{"formula": "monoclinic Ga2AlLa3Ba3Si3", "sg": "C2, monoclinic", "case": "on the lattice of Ca3La3AlGa2Si3", "xc": "GGA-PBEsol", "remark": "without LO-TO splitting", "highest phonon wavenumber at q = 0 (without LO–TO splitting) [1/cm]": 377}
{"formula": "monoclinic As2STeSe", "sg": "P2/m, monoclinic", "case": "on the lattice of Sb2STeSe", "xc": "rVV10", "DOS within ~0.2 eV of EF [states/eV per atom]": 0.202}
{"formula": "Ba2MnTeO6", "sg": "Fm-3m", "case": "-1.5% biaxial strain in the (001) plane", "xc": "r²SCAN+rVV10", "remark": "not the ground state", "magnetic moment per atom [μ_B/atom]": 0.5}
{"formula": "cubic CsO4Br", "sg": "F-43m, cubic", "case": "on the lattice of CsO4Cl", "xc": "rSCAN", "computed minimum direct band gap [eV]": 4.177}
{"formula": "rhombohedral NiCeO3", "sg": "R-3c, rhombohedral", "xc": "GGA-PBEsol", "largest atomic spin magnetic moment [μ_B]": 0.219}
{"formula": "orthorhombic tantalum(V) oxide (Ta2O5)", "sg": "Cmmm, orthorhombic", "experiment": "Ta2O5 (Amm2): band gap = 4.0 eV (powder, diffuse reflectance)", "xc": "PBEsol+D3(BJ)-ATM", "computed minimum direct band gap [eV]": 2.782}
{"formula": "tetragonal CuAuSrGe2", "sg": "I-4m2, tetragonal", "xc": "GGA-PBEsol", "ΔEf [eV per atom]": -0.5}
{"formula": "cubic FeCrW2", "sg": "Fm-3m, cubic", "xc": "GGA-PBEsol", "remark": "doubtful", "mean Fermi velocity ⟨vF⟩ [10⁵ m/s]": 3.010}